Compound & Space group & System & experimental value & Method & Remark & Result \\
\hline
SrBe$_{2}$F$_{6}$ & No. 3 & - & - & r2SCAN0 & - & net magnetization 0.0 μB/atom \\
LiCuNbO4 & C2/c & - & - & r2SCAN+D4 & - & maximum on-site magnetic moment 0.66 μ_B; magnetisation μ$_{0M}$ 0.00 T; energy of the lowest non-ferromagnetic order relative to the ferromagnetic state -4 meV per magnetic atom \\
Cs$_{3}$Co$_{2}$Fe$_{2}$O$_{8}$ & No. 3 & - & - & r2SCAN+U & - & maximum on-site magnetic moment 3.56 μ_B; magnetisation μ$_{0M}$ 0.04 T; energy of the lowest non-ferromagnetic order relative to the ferromagnetic state -472 meV per magnetic atom \\
HgO & C2/c & - & HgO (Pnma): band gap 1.9 eV (powder) & r2SCAN+D4 & - & computed energy band gap 1.5 eV \\
KMg$_{4}$As$_{3}$ & No. 166 & - & - & r2SCAN+rVV10 & - & average volume per atom 25 A^3/atom \\
Mn$_{2}$TlSbTe & No. 107 & - & - & DFT-HSE06 & - & maximum on-site magnetic moment 4.42 μ_B; magnetisation μ$_{0M}$ 0.00 T; energy of the lowest non-ferromagnetic order relative to the ferromagnetic state -235 meV per magnetic atom \\
CsAuCl$_{6}$ & No. 166 & - & - & DD-r2SCANH with spin-orbit coupling & - & minimum direct energy gap less the fundamental gap with the dielectric-dependent hybrid DD-r²SCANH 0.00 eV \\
W$_{2}$O$_{3}$Cl$_{4}$ & No. 12 & - & - & DFT-HSE06 & - & computed energy band gap 0.0 eV \\
Mn$_{2}$TiRuO$_{6}$ & No. 73 & - & - & r2SCAN+U & - & mass density 5.32 g/cm³; formation energy with respect to competing phases 65 meV atom⁻¹; D(E$_{F}$) 0.07 per eV per atom \\
GeO2 & P63mc & - & GeO2 (rutile, P42/mnm): band gap 4.68 eV (10 K, optical absorption) & DFT-HSE06 & - & computed energy band gap 5.8 eV \\
PbI$_{2}$ & No. 137 & - & PbI2 (P-3m1): formation enthalpy -41.9 kcal/mol, or -0.606 eV/atom (298 K) & DFT-PBE & - & E$_{form}$ -0.6 eV/atom \\
SrMg2CrN4 & I-42m & - & - & DFT-HSE06 & - & computed minimum direct band gap 2.18 eV \\
CaMnCr$_{2}$O$_{6}$ & No. 38 & - & - & DFT-PBEsol & - & maximum on-site magnetic moment 2.34 μ_B; magnetisation μ$_{0M}$ 0.30 T; energy of the lowest non-ferromagnetic order relative to the ferromagnetic state -128 meV per magnetic atom \\
K$_{6}$MnTe$_{4}$ & No. 186 & - & - & r2SCAN+rVV10 & - & maximal altermagnetic spin-splitting energy 0.04 eV; energy by which the lowest altermagnetic ordering is favored over its best non-AM competitor 0.0 meV per magnetic atom \\
ScHSe$_{2}$ & No. 36 & - & - & r2SCAN+D4 & - & net magnetization 0.0 μB/atom \\
KAlF$_{4}$ & No. 127 & - & - & r2SCAN+rVV10 & - & net magnetization 0.0 μB/atom \\
CrO & No. 63 & start: HSE06 & - & DFT (HSE06) & - & E$_{g}$ (HSE06 starting point for G₀W₀) 3.08 eV \\
CsCo$_{2}$(PO$_{4}$)$_{2}$ & No. 23 & - & - & DFT-r2SCAN & - & mass density 2.86 g/cm³; formation energy with respect to competing phases 41 meV atom⁻¹; cohesive energy E$_{c}$ 5.05 eV/atom \\
GeSbI & No. 156 & - & - & r2SCAN+D4 & - & mass density 5.13 g/cm³; formation energy with respect to competing phases 120 meV atom⁻¹ \\
CsLi2Au2 & I4/mmm & - & - & DFT-PBE & - & mass density 6.48 g/cm³; formation energy with respect to competing phases 119 meV atom⁻¹; cohesive energy E$_{c}$ 2.32 eV/atom; D(E$_{F}$) 0.59 per eV per atom \\
Ag$_{2}$Bi$_{6}$Te$_{5}$S$_{5}$ & No. 6 & - & - & DFT-PBE & - & average volume per atom 30 A^3/atom \\
Rb2LiDyBr6 & Fm-3m & - & - & DFT-HSE06 & 4f levels left out & computed energy band gap 5.3 eV \\
GaIrO$_{4}$ & No. 109 & - & - & DFT-r2SCAN & - & maximum on-site magnetic moment 0.52 μ_B; magnetisation μ$_{0M}$ 0.00 T; Fermi-level spin polarization magnitude 0.0 %; energy of the lowest non-ferromagnetic order relative to the ferromagnetic state -19 meV per magnetic atom \\
ZrNS & No. 164 & - & - & DFT-r2SCAN & - & net magnetization 0.0 μB/atom \\
Y2Mo2O7 & Fd-3m & - & - & DFT-HSE06 & - & net magnetization 0.4 μB/atom \\
NaCuFe$_{2}$S$_{4}$ & No. 2 & - & - & DFT-r2SCAN & - & E$_{form}$ -0.7 eV/atom \\
Fe$_{3}$O$_{2}$(PO$_{4}$)(OH) & No. 1 & - & - & r2SCAN+U+rVV10 & - & maximum on-site magnetic moment 3.84 μ_B; magnetisation μ$_{0M}$ 0.00 T; energy of the lowest non-ferromagnetic order relative to the ferromagnetic state -145 meV per magnetic atom \\
CsAlF$_{4}$ & No. 141 & - & - & DFT-PBE & - & computed minimum direct band gap 6.83 eV \\
CsKNaSb & No. 216 & element: Na & - & PBEsol, harmonic & - & PBEsol frequency of the lowest zone-center optical mode (imaginary given as negative) 59 cm⁻¹; highest Γ-point phonon frequency without LO-TO splitting (PBEsol) 121 cm⁻¹; min ω$_{ph}$(q) over cell-doubling q (PBEsol, < 0 if imaginary) 27 cm⁻¹; most negative phonon frequency (PBEsol, 0 if no imaginary modes) 0 cm⁻¹; ω$_{max}$ (PBEsol phonons) 144 cm⁻¹; average phonon frequency (PBEsol) 83 cm⁻¹ \\
NaCaP & No. 189 & - & - & DFT-r2SCAN & - & mass density 2.30 g/cm³; formation energy with respect to competing phases 27 meV atom⁻¹; cohesive energy E$_{c}$ 3.15 eV/atom \\
WMoRe$_{2}$B$_{2}$ & No. 42 & - & - & DFT-r2SCAN & - & average volume per atom 12 A^3/atom \\
CsCuZn2Se3 & P42/mmc & - & - & r2SCAN+rVV10 & - & average volume per atom 24 A^3/atom \\